First-principles data

Crystal  Symmetry  System  expt.  Functional  Remark  Result
SrRh2SiAs  I4mm  -  -  DFT-PBEsol  -  ΔEf -0.90 eV per atom
cubic AgAuZrMg  F-43m, No. 216  neutral Ag on the Mg site, 32-atom simulation cell  -  DFT-r2SCAN  -  density of states within about 0.4 eV of the Fermi energy 0.483 states/eV per atom
Zn3In  -  (001) film, about 8 Å thick, with Al for the outermost In  -  DFT (LDA)  -  vacuum work function 4.29 eV
B1 PbSe  -  -  a = 6.124 Å  DFT-PBEsol  -  a-axis lattice constant 6.103 Å
Ga7P3As4  Imm2  Sn substituting for Ga (site 4 of 7), 1 in 14  -  vdW-DF-C09  doubtful: it includes the strain energy of another functional's geometry  substitution energy 1.56 eV
orthorhombic InAuTe2  Pbcn, No. 60  neutral In-site vacancy, 32-atom supercell, elemental reference states  -  rev-vdW-DF2  doubtful: it includes the strain energy of another functional's geometry  E_form 1.86 eV
cubic Zn2HfMg(110) slab  Fm-3m, No. 225  9.1 Å thick layer  -  r²SCAN+SOC  -  γ_surf 1.39 J/m2
hexagonal Al3Cu2Y  P6/mmm, No. 191  Ca on the Y site, site fraction 1/6  -  SG4  doubtful: it includes the strain energy of another functional's geometry  substitution energy 0.71 eV
tetragonal GaAg2Ca3  P4/mmm, No. 123  -  -  PET-OMAD-S (machine-learned potential)  -  bulk elastic modulus 40 GPa
monoclinic Mo5V3N8  P2/m, No. 10  neutral Mo-site vacancy (site 1 of 4), 32-atom supercell, elemental reference states  -  DFT-HSE06  doubtful: it includes the strain energy of another functional's geometry  E_form 3.32 eV
LaPdPb  P31m  Sn substituting for Pb, 1 in 9  -  DFT-HSE06  -  density of states within about 0.4 eV of the Fermi energy 0.307 states/eV per atom
FeCu8  I4/mmm  (001) surface, 5.3 Å film  -  DFT-PBEsol  not the ground state  magnetization M 0.32 μ_B/atom
cubic AlPtFeHf(110) slab  F-43m, No. 216  4.4 Å thick layer  -  DFT-r2SCAN  -  vacuum work function 4.29 eV
rhombohedral MnSrF6  R-3m, No. 166  -  -  SOGGA11  -  maximum local spin moment 2.669 μ_B
tetragonal Pb12AuAgBa2  I4/mmm, No. 139  -  -  PET-OMAD-S (machine-learned potential)  -  cell volume per atom 32.5 Å³/atom
rhombohedral SnMo3Nb3Ge  R3, No. 146  In on the Sn site, site fraction 1/4  -  DFT-PBEsol  -  density of states within about 0.4 eV of the Fermi energy 0.517 states/eV per atom
monoclinic ordered Sn0.375Ge0.375Si0.25  Pm, No. 6  P on the Sn site (next to 2 Ge, 1 Si and 1 Sn), site fraction 1/12  -  DFT-HSE06  -  density of states within about 0.4 eV of the Fermi energy 0.149 states/eV per atom
YZr5Zn6  Immm  -  -  WC  -  density of states within about 0.4 eV of the Fermi energy 0.707 states/eV per atom
tetragonal ordered Ge0.6Si0.4  I-4m2, No. 119  neutral Ge-site vacancy (site 3 of 4), 30-atom simulation cell  -  DFT-r2SCAN  -  average outward displacement of the defect's nearest neighbors -0.644 Å; maximum change in position of a host atom 2.336 Å
Ti4TaAl5  P2/m  neutral Ti-on-Al antisite (site 1 of 3), 30-atom cell  -  DFT-HSE06  -  density of states within about 0.4 eV of the Fermi energy 0.582 states/eV per atom
rhombohedral SnCdRb2Cl6  R-3, No. 148  -  -  rVV10  -  ΔEf -1.64 eV per atom
orthorhombic Co4Ta3Ge2Si2  Immm, No. 71  -  -  DFT-r2SCAN  -  ΔEf -0.42 eV per atom
tetragonal VLaO4  I4_1/a, No. 88  -  VLaO4 (P21/c): optical gap 3.4 eV (roughly, from a Tauc plot that assumes an indirect gap, at room temperature, by diffuse reflectance, on a polycrystal)  DFT (LDA)  -  calculated band-gap energy 3.15 eV
Cs2UBr6  Fm-3m  (111) surface, 6.4 Å film  -  DFT-PBEsol  doubtful  calculated band-gap energy 0.00 eV
monoclinic ZrHfSSe3  Cm, No. 8  two-dimensional structure, 1-layer slab  -  HSE06@PBE  -  VBM depth below vacuum 6.16 eV
Zr6C2N  P42/mnm  (001) surface, 10.0 Å film  -  PET-OMAD-S (machine-learned potential)  -  γ_surf 2.51 J/m2
rhombohedral RbSbTe2  R-3m, No. 166  neutral Te-site vacancy, 28-atom simulation cell  -  AM05  -  calculated widest gap in the density of states around EF 0.464 eV; calculated highest occupied to lowest unoccupied eigenvalue gap 0.464 eV
tetragonal ZnHgCdMgS4  I-4, No. 82  -  -  MACE-MPA-0 (machine-learned potential)  -  G_VRH 19.71 GPa; E_Hill 52.86 GPa; largest normal-mode wavenumber at the simulation cell's Brillouin-zone center 317.8 cm-1; enthalpy of mixing ΔH_mix from the I-42m end members Mg2HgZnS4 and Cd2HgZnS4 0.121 meV per atom; Hill-averaged Poisson ratio 0.341; aggregate compressional wave velocity VP 4.217 km/s
tetragonal Sn3PdBa  I4mm, No. 107  -  -  BEEF-vdW  -  density of states within about 0.2 eV of the Fermi energy 0.361 states/eV per atom
Ag2TeI6  -  Sb on the Te site in a sheet, site fraction 1/4  -  DFT-PBEsol  -  substitution energy -0.47 eV
orthorhombic CdS  Cmc2_1, No. 36  -  CdS (wurtzite, P63mc): band gap 2.42 eV (at Γ)  DFT-HSE06  -  calculated band-gap energy 2.23 eV
orthorhombic Ag5Pd(100) slab  Cmmm, No. 65  8.1 Å thick layer  -  DFT-PBEsol  -  vacuum work function 4.57 eV